Calculated properties

| crystal | space group | experimental value | method | remark | result |
|---|---|---|---|---|---|
| TaNiSr₂O₆ | R3̄, no. 148 | - | r2SCAN+U | - | largest local moment 1.66 μB; magnetisation μ0M 0.10 T; energy of the lowest non-ferromagnetic order relative to the ferromagnetic state 9 meV per magnetic atom |
| Mn₂Sr₃O₈ | R3̄m, no. 166 | - | r2SCAN | - | largest local moment 1.44 μB; magnetisation μ0M 0.00 T; energy of the lowest non-ferromagnetic order relative to the ferromagnetic state -6 meV per magnetic atom |
| AgIrF7 | Imma | - | PBE | - | largest local moment 0.94 μB; magnetisation μ0M 0.14 T; modulus of the electron spin polarization P(EF) 78 %; energy of the lowest non-ferromagnetic order relative to the ferromagnetic state 5 meV per magnetic atom |
| Ga₃Sc₂Li | P6₃/mmc, no. 194 | - | r2SCAN | - | largest local moment 0.05 μB; magnetisation μ0M 0.02 T; modulus of the electron spin polarization P(EF) 6 %; energy of the lowest non-ferromagnetic order relative to the ferromagnetic state 0.6 meV per magnetic atom |
| BeFe₆B₂ | I4/mcm, no. 140 | - | r2SCAN | - | largest local moment 2.58 μB; magnetisation μ0M 1.98 T; modulus of the electron spin polarization P(EF) 49 %; energy of the lowest non-ferromagnetic order relative to the ferromagnetic state 168.6 meV per magnetic atom |
| MoFe₂Na₂O₅ | C2/m, no. 12 | - | r2SCAN+U | - | largest local moment 3.88 μB; magnetisation μ0M 0.00 T; energy of the lowest non-ferromagnetic order relative to the ferromagnetic state -63 meV per magnetic atom |
| Ru₂CeP₂ | I4/mmm, no. 139 | - | r2SCAN | the magnetic order is undecided | largest local moment 0.71 μB; magnetisation μ0M 0.09 T; modulus of the electron spin polarization P(EF) 31 %; energy of the lowest non-ferromagnetic order relative to the ferromagnetic state 2 meV per magnetic atom |
| FeMn₃Sb₄ | P3̄m1, no. 164 | - | PBE | - | largest local moment 3.06 μB; magnetisation μ0M 0.72 T; modulus of the electron spin polarization P(EF) 5 %; energy of the lowest non-ferromagnetic order relative to the ferromagnetic state 4 meV per magnetic atom |
| Hf2Fe3Si | P63/mmc | - | r2SCAN | - | largest local moment 2.09 μB; magnetisation μ0M 0.61 T; modulus of the electron spin polarization P(EF) 15 %; energy of the lowest non-ferromagnetic order relative to the ferromagnetic state 10 meV per magnetic atom |
| NaFeF3 | Cmcm | NaFeF3 (Pnma): ordered moment 4.246 μB (for Fe, 2 K, neutron powder diffraction) | PBE | - | largest local moment 3.38 μB; magnetisation μ0M 0.00 T; energy of the lowest non-ferromagnetic order relative to the ferromagnetic state -20 meV per magnetic atom |
| CsCeS2 | R-3m | - | r2SCAN | - | largest local moment 1.00 μB; magnetisation μ0M 0.09 T; energy of the lowest non-ferromagnetic order relative to the ferromagnetic state 0.0 meV per magnetic atom |
| BaCrO2F | Cmcm | - | r2SCAN+rVV10 | - | largest local moment 2.22 μB; magnetisation μ0M 0.00 T; energy of the lowest non-ferromagnetic order relative to the ferromagnetic state -224.8 meV per magnetic atom |